A-type Pm2O3: calculated and measured properties

Lattice constant a. In the lab it is 3.802 Å (hexagonal A-type). Calculations give 3.806 Å with DFT-r2SCAN and 3.785 Å with DFT-PBEsol.

Lattice constant c. Experiment gives 5.954 Å (X-ray diffraction). Calculations give 5.908 Å with DFT-PBEsol and 5.974 Å with DFT-r2SCAN.

Density. In the lab it is 7.53 g/cm³ (hexagonal) and 7.49 g/cm³ (A-form (hexagonal)). Calculations give 7.48 g/cm³ with DFT-r2SCAN and 7.653 g/cm³ with DFT-PBEsol.